Volume, by material and method

monoclinic Cu6Sn5: calculated: MACE-MPA-0 (machine-learned potential) 18.29 Å³/atom; DFT (PBEsol) 17.37 Å³/atom; DFT (LDA) 16.79 Å³/atom; OFR2 17.41 Å³/atom; hybrid DFT (HSE06) 17.97 Å³/atom; rVV10 18.88 Å³/atom; PET-OMat-S (machine-learned potential) 18.3 Å³/atom; DFT (r2SCAN) 17.66 Å³/atom | lab: 17.78 Å³/atom (diffraction)
Au3Zn (I41/acd): calculated: DFT (r2SCAN) 16.63 Å³/atom | lab: 16.28 Å³/atom (diffraction)
AgIn5Se8 (P-42m): calculated: r2SCAN+rVV10 28.25 Å³/atom; DFT (PBE) 30.1 Å³/atom; rev-vdW-DF2 28.62 Å³/atom; WC 27.79 Å³/atom; DFT (r2SCAN) 29.11 Å³/atom; PET-OMAD-S+D3(BJ) (machine-learned potential) 26.32 Å³/atom; DFT (PBEsol) 27.69 Å³/atom; PET-MAD-S 1.6 (machine-learned potential) 28.99 Å³/atom | lab: 27.86 Å³/atom (diffraction)
6H-perovskite LiBa3Os2O9: calculated: DFT (r2SCAN) 13.73 Å³/atom | lab: 13.75 Å³/atom (diffraction)
Sr2CuO2Cl2 (I4/mmm): calculated: BLYP 20 Å³/atom; PBE0 17.88 Å³/atom; r2SCAN+rVV10 17.33 Å³/atom; DFT (r2SCAN) 17.68 Å³/atom; DFT (PBE) 18.36 Å³/atom; DFT (PBEsol) 17.21 Å³/atom; hybrid DFT (HSE06) 17.94 Å³/atom; DFT (LDA) 16.37 Å³/atom | lab: 17.63 Å³/atom (diffraction)
C4H10NO5P (P-1): calculated: r2SCAN+rVV10 8.63 Å³/atom | lab: 9.61 Å³/atom (293 K, diffraction)
C5H12N2O3 (P2/c): calculated: r2SCAN+rVV10 8.03 Å³/atom | lab: 8.53 Å³/atom (100 K, diffraction)
C6H7Br4NTi (P21/c): calculated: r2SCAN+rVV10 14.94 Å³/atom | lab: 15.21 Å³/atom (173 K, diffraction)
KCeSiS4 (P21/m): calculated: r2SCAN+rVV10 24.95 Å³/atom | lab: 25.07 Å³/atom (diffraction)
ZnC4N6 (Pnma): calculated: r2SCAN+rVV10 14.99 Å³/atom | lab: 15.53 Å³/atom (123 K, diffraction); 15.53 Å³/atom (123 K, diffraction)
shortite Na2Ca2(CO3)3: calculated: PBE0 12.19 Å³/atom; hybrid DFT (HSE06) 12.22 Å³/atom; DFT (r2SCAN) 12.03 Å³/atom; DFT (PBE) 12.56 Å³/atom; r2SCAN+rVV10 11.81 Å³/atom | lab: 12.12 Å³/atom (diffraction); 12.26 Å³/atom (293 K, diffraction)
beta-NbPd3: calculated: DFT (r2SCAN) 15.28 Å³/atom | lab: 15.06 Å³/atom (diffraction)
CaAu2Ge2 (I4/mmm): calculated: hybrid DFT (HSE06) 20.53 Å³/atom; DFT (PBEsol) 20.09 Å³/atom; PET-OMat-S (machine-learned potential) 21.21 Å³/atom; r2SCAN+SOC 20.32 Å³/atom; DFT (PBE) 21.18 Å³/atom; DFT (r2SCAN) 20.45 Å³/atom; DFT (LDA) 19.63 Å³/atom; OFR2 20.12 Å³/atom | lab: 20.08 Å³/atom (diffraction)
C48H26N20 (P-1): calculated: rVV10 10.58 Å³/atom | lab: 10.90 Å³/atom (200 K, diffraction)
BaFe12O19 (P63/mmc): calculated: DFT (PBEsol) 9.42 Å³/atom; PBE0 10.87 Å³/atom; DFT (LDA) 8.94 Å³/atom; DFT (PBE) 10.86 Å³/atom; hybrid DFT (HSE06) 10.88 Å³/atom; DFT (r2SCAN) 10.77 Å³/atom; r2SCAN+D4 10.74 Å³/atom; r2SCAN+rVV10 10.69 Å³/atom | lab: 10.75 Å³/atom (diffraction)
K3NiO2 (P41212): calculated: DFT (r2SCAN) 20.77 Å³/atom | lab: 21.34 Å³/atom (diffraction)